Calculated properties

Task: estimate the r2SCAN+rVV10 result for C8H8Cl2CoN4 (I4_122, no. 98).
Answer: incompressibility 22 GPa

Q: What does r2SCAN+rVV10 give for Li2TlVSe4 (I-42m)?
A: The main component Vzz of the EFG tensor at Li is 0.145 ×10²¹ V/m², the asymmetry parameter η of the Li EFG tensor is 0.00, the absolute value of the nuclear quadrupole coupling constant of lithium is 0.140 MHz, the highest nuclear quadrupole resonance frequency of lithium is 0.070 MHz, the main component Vzz of the EFG tensor at Tl is 3.02 ×10²¹ V/m² and the asymmetry parameter η of the Tl EFG tensor is 0.00.

Q: What does r²SCAN give for MgAuO2 (Cmmm)?
A: The ρλ figure of merit along the worst transport axis is 236 ×10⁻¹⁶ Ω m².

Q: What does r2SCAN+rVV10 give for DyK3Pm2Te6 (C2/m, no. 12)?
A: The density of states effective mass for electrons is 1.3 m₀, the effective density of states in the conduction band at 300 K is 3.8e+19 cm^-3, the spacing of the two lowest CBs is 0.23 eV, the hole effective mass mh* is 0.53 m₀, the m*_DOS,h is 1.0 m₀ and the Nv at 300 K is 2.5e+19 cm^-3.

Q: What does r²SCAN give for Sc3Zr (Imm2, no. 44)?
A: The optical absorption per unit volume of a small spherical particle in water between 400 and 700 nm is 15 μm²/μm³ and the optical absorption per unit volume of a small spherical particle in water between 700 and 1350 nm is 5.5 μm²/μm³.

Q: What does r²SCAN give for AlCrV4 (C2/m, no. 12)?
A: The heat of formation is -0.1 eV/atom.

Q: What does r²SCAN give for H6RhY (R-3m, no. 166)?
A: The density of states effective mass for electrons is 2.4 m₀, the effective density of states in the conduction band at 300 K is 9.3e+19 cm^-3, the spacing of the two lowest CBs is 2.07 eV, the hole effective mass mh* is 0.30 m₀, the m*_DOS,h is 0.55 m₀ and the Nv at 300 K is 1e+19 cm^-3.

Q: What does r²SCAN give for CaSO3 (Ama2)?
A: The main component Vzz of the EFG tensor at Ca is 2.24 ×10²¹ V/m², the asymmetry parameter η of the Ca EFG tensor is 0.74, the absolute value of the nuclear quadrupole coupling constant of calcium is 2.21 MHz, the highest nuclear quadrupole resonance frequency of calcium is 0.446 MHz, the main component Vzz of the EFG tensor at S is -20.6 ×10²¹ V/m² and the asymmetry parameter η of the S EFG tensor is 0.01.

Q: What does r²SCAN give for Y4PNSe2 (P2/m)?
A: The real relative permittivity (n² − k²) at 633 nm is 1.8 and the ε″(633 nm) is 3.5.

Q: What does r²SCAN give for Al5CaCu6 (Fddd, no. 70)?
A: The spectral width of the hyperbolic regime is 0.00 eV and the average imaginary part of the interband relative permittivity (800–2500 nm) is 49.

Q: What does r²SCAN give for Mg2Au2Al (P4/mbm)?
A: The ρλ figure of merit along the worst transport axis is 11.7 ×10⁻¹⁶ Ω m².

Q: What does r²SCAN give for Ga2SrZn4 (Cmmm, no. 65)?
A: The main component Vzz of the EFG tensor at Sr is 1.60 ×10²¹ V/m², the asymmetry parameter η of the Sr EFG tensor is 0.37, the absolute value of the nuclear quadrupole coupling constant of strontium is 11.8 MHz, the highest nuclear quadrupole resonance frequency of strontium is 1.94 MHz, the main component Vzz of the EFG tensor at Ga is 3.15 ×10²¹ V/m² and the asymmetry parameter η of the Ga EFG tensor is 0.22.

Q: What does r2SCAN+rVV10 give for Cs2NaCuCl6 (Fm-3m)?
A: The asymmetry parameter η of the Cu EFG tensor is 0.00, the absolute value of the nuclear quadrupole coupling constant of copper is 0.105 MHz, the highest nuclear quadrupole resonance frequency of copper is 0.053 MHz, the main component Vzz of the EFG tensor at Cl is 18.4 ×10²¹ V/m², the asymmetry parameter η of the Cl EFG tensor is 0.00 and the absolute value of the nuclear quadrupole coupling constant of chlorine is 36.3 MHz.

Q: What does r2SCAN+rVV10 give for Ag3Cl4K (I-42m, no. 121)?
A: The main component Vzz of the EFG tensor at K is 0.40 ×10²¹ V/m², the asymmetry parameter η of the K EFG tensor is 0.00, the absolute value of the nuclear quadrupole coupling constant of potassium is 0.589 MHz, the highest nuclear quadrupole resonance frequency of potassium is 0.295 MHz, the main component Vzz of the EFG tensor at Cl is -7.82 ×10²¹ V/m² and the asymmetry parameter η of the Cl EFG tensor is 0.90.

Q: What does r²SCAN give for Er3InK4O8 (R-3m, no. 166)?
A: The electron effective mass m* is 0.40 m₀.

Q: What does r²SCAN give for potassium metathioborate (KBS2) (R-3c, no. 167)?
A: The incompressibility is 18 GPa.

Task: estimate the r2SCAN+rVV10 result for Cs4PaSe4 (I-42m).
Answer: Pa–Se nearest-neighbor distance 2.71 Å and Cs–Se nearest-neighbor distance 3.60 Å

Task: estimate the r²SCAN result for MgOY3 (Pm-3m, no. 221).
Answer: optical absorption per unit volume of a small spherical particle in water between 400 and 700 nm 19 μm²/μm³ and optical absorption per unit volume of a small spherical particle in water between 700 and 1350 nm 6.9 μm²/μm³

Task: estimate the r²SCAN result for Ti2Ni2RhPtAl2 (P-4m2).
Answer: magnitude of the Ni spin magnetic moment with spin-orbit coupling 0.51 μB

Q: What does r2SCAN+rVV10 give for KNbO4Tl2 (Pmn2_1, no. 31)?
A: The electron effective mass m* is 0.78 m₀.

Q: What does r²SCAN give for Ge5La12Mg (Immm, no. 71)?
A: The heat of formation is -0.6 eV/atom.

Q: What does r2SCAN+rVV10 give for AuSbSrTe3 (P2_1/m, no. 11)?
A: The atomic volume is 31 Å³ per atom.

Task: estimate the r²SCAN result for potassium tetrafluoroberyllate (K2BeF4) (Pnma, no. 62).
Answer: atomic volume 14 Å³ per atom
As measured, it has a volume of 14.41 Å³/atom (diffraction).

Task: estimate the HSE result for NdSbO4 (P21/c) (remark: 4f levels left out).
Answer: calculated direct gap Eg^dir 4.18 eV, calculated band gap with SOC 4.15 eV and calculated direct band gap with SOC 4.17 eV